Simulation summary

[DFT-PBEsol] C₂TaW [P4/mmm]: enthalpy of formation = -0.2 eV/atom
[GFN1-xTB (tight binding)] C₇HfTi₆ [R3̄m], -3% biaxial strain in the (0001) plane: cell volume per atom = 10 Å^3/atom
[DFT-PBEsol] CdLa₂NiSb₄ [P4̄m2] (remark: doubtful): density of states within about 0.2 eV of the Fermi energy = 0.331 states/eV per atom
[DFT-PBEsol] BGaN₄Sc₂ [Pm], on the lattice of GaAl2BN4: CBM effective mass = 0.61 m_e
[DFT-PBEsol] As₃Ga₅P₂ [Cm], +4.5% uniaxial strain along [100]: first-shell P bond distance (max.) = 2.436 angstrom, mean ε_trans = -0.797 %
[r²SCAN+rVV10] Au₂CdGeNi₂ [P6̄m2]: density of states within about 0.2 eV of the Fermi energy = 0.581 states/eV per atom
[DFT-PBEsol] hcp thallium, +1% biaxial strain in the (0001) plane, other dimensions held: density of states within about 0.2 eV of the Fermi energy = 0.419 states/eV per atom, ⟨v_F⟩ = 11.27 10⁵ m/s, ΔE vs. the undeformed cell = 1.266 meV per atom, mean in-plane stress (negative in compression) = 0.710 GPa
[PBE+D3(BJ)] In₄SSe₃ [P3m1], -2% biaxial strain in the (0001) plane: cell volume per atom = 28 Å^3/atom
[DFT-r2SCAN] iron [I4/mmm], +1.6% biaxial strain in the (001) plane: total magnetic moment per atom = 0.0 μB per atom [experimental value: Fe (bct, I4/mmm): saturation moment per atom 2.2 μB (40 K, 0.8 nm film on MgO(001), Au capped, polarised neutron reflection)]
[DFT-r2SCAN] Ba2YNbO6 [Fm-3m], -0.5% biaxial strain in the (111) plane: cell volume per atom = 15 Å^3/atom [experimental value: unstrained Ba2YNbO6 (Fm-3m): volume 14.99 Å³/atom (diffraction)]
[PET-OMat-S (machine-learned potential)] Sc2Nb2AuAg [P1], P1 order: enthalpy of formation = -0.1 eV/atom
[MACE-MPA-0 (machine-learned potential)] Mn₂Ti [P6₃/mmc]: cell volume per atom = 13 Å^3/atom [experimental value: volume 13.38 Å³/atom (diffraction)]
[DFT-PBEsol] Li2PtF6 [P42/mnm], +3% biaxial strain in the (001) plane: unit-cell edge length a = 4.775 angstrom, c-axis length = 9.017 angstrom, crystallographic density D_x = 5.217 g/cm^3, mean nearest-neighbour (NN) spacing = 1.973 angstrom, shortest Pt–X distance (X in the first shell) = 1.952 angstrom, first-shell Pt bond distance (max.) = 1.959 angstrom [experimental value: unstrained Li2PtF6 (Na2SnF6 type, P21/c): density 5.41 g/cm³ (X-ray); unstrained Li2PtF6 (P42/mnm): a = 4.643, c = 9.123 Å (150 K, diffraction)]
[PBE+D2] CNNbV [R3m], -0.8% biaxial strain in the (0001) plane: density of states within about 0.2 eV of the Fermi energy = 0.428 states/eV per atom, ⟨v_F⟩ = 4.594 10⁵ m/s
[DFT (LDA)] tantalum nitride [P6₃mc]: longitudinal wave velocity of the polycrystalline aggregate = 5.354 km/s, isotropic aggregate V_S = 2.334 km/s, elastic-constant Debye temperature T_D = 337.8 K
[DFT-PBEsol] Fe₂Ni₉Pt [Cmmm], -1.6% uniaxial strain along [100]: cell volume per atom = 11 Å^3/atom
[HSE06@PBE] bismuth antimonate [Cmmm], +2.4% uniaxial strain along [001]: calculated E_g^dir = 3.077 eV
[MS2] Sn2SSe3, sheet (remark: doubtful: it includes the strain energy of another functional's geometry): enthalpy of formation = -0.4 eV/atom
[GFN1-xTB (tight binding)] WMoSe4 [P-6m2], +4.5% biaxial strain in the (0001) plane: lowest zone-center optical phonon frequency (negative if imaginary) = 14.60 1/cm
[rVV10] Ge₂SbScTe₅ [P3m1], +3.6% biaxial strain in the (0001) plane: ΔE vs. the undeformed cell = 17.21 meV per atom, mean in-plane stress (negative in compression) = 2.528 GPa
[PET-OMAD-S (machine-learned potential)] indium [P6/mmm]: cell volume per atom = 26 Å^3/atom [experimental value: In (I4/mmm): volume 26.02 Å³/atom (diffraction)]
[HSE06@PBE] AsB₃GaN₃ [Pmm2]: calculated E_gap = 1.4 eV
[DFT-r2SCAN] GeO₇Sc₂Si [C2/m], C2/m order with 0% unlike pairs (remark: doubtful: it includes the strain energy of another functional's geometry): energy difference ΔE with respect to the Cm ordered configuration = 1.826 meV per atom
[SevenNet-0 (machine-learned potential)] C₈Hf₆NbTa [C2/m] (remark: without LO-TO splitting): highest-frequency Γ mode without LO–TO splitting = 661 1/cm
[SevenNet-0 (machine-learned potential)] HgS₂Zn [R3̄m]: lowest zone-center optical phonon frequency (negative if imaginary) = -90.08 1/cm
[DFT-r2SCAN] tantalum pentoxide [Cmmm], started as P2/m (remark: doubtful: it includes the strain energy of another functional's geometry): enthalpy of formation = -3.1 eV/atom [experimental value: Ta2O5 (β): formation enthalpy -489 kcal/mol (powder, 298.15 K, combustion bomb calorimetry)]
[SevenNet-0 (machine-learned potential)] ZrSi2C3 [P3m1]: incompressibility = 193 GPa
[DFT-PBE] GeInO₇SiY [P1], +2% biaxial strain in the (001) plane, other dimensions held: mean nearest-neighbour (NN) spacing = 1.804 angstrom, shortest Ge–X distance (X in the first shell) = 1.770 angstrom, first-shell Ge bond distance (max.) = 1.783 angstrom
[SCAN] HfNTi [Cmmm], -0.5% uniaxial strain along [100]: density of states within about 0.2 eV of the Fermi energy = 0.434 states/eV per atom
[DFT-PBE] Ge₂NiPt [Pmc2₁], +3.6% biaxial strain in the (001) plane, other dimensions held: mean nearest-neighbour (NN) spacing = 2.466 angstrom, shortest Ge–X distance (X in the first shell) = 2.454 angstrom, first-shell Ge bond distance (max.) = 3.084 angstrom
[PET-MAD-S 1.6 (machine-learned potential)] molybdenum diboride [P6₃/mmc]: enthalpy of formation = -0.5 eV/atom [experimental value: MoB2 (phase not stated): formation enthalpy -23 kcal/mol, or -0.332 eV/atom (298 K)]
[DFT-PBEsol] GeSiO4 [F-43m]: lowest zone-center optical phonon frequency (negative if imaginary) = -125.7 1/cm, relative permittivity ε_r (electronic contribution, averaged over directions) = 2.173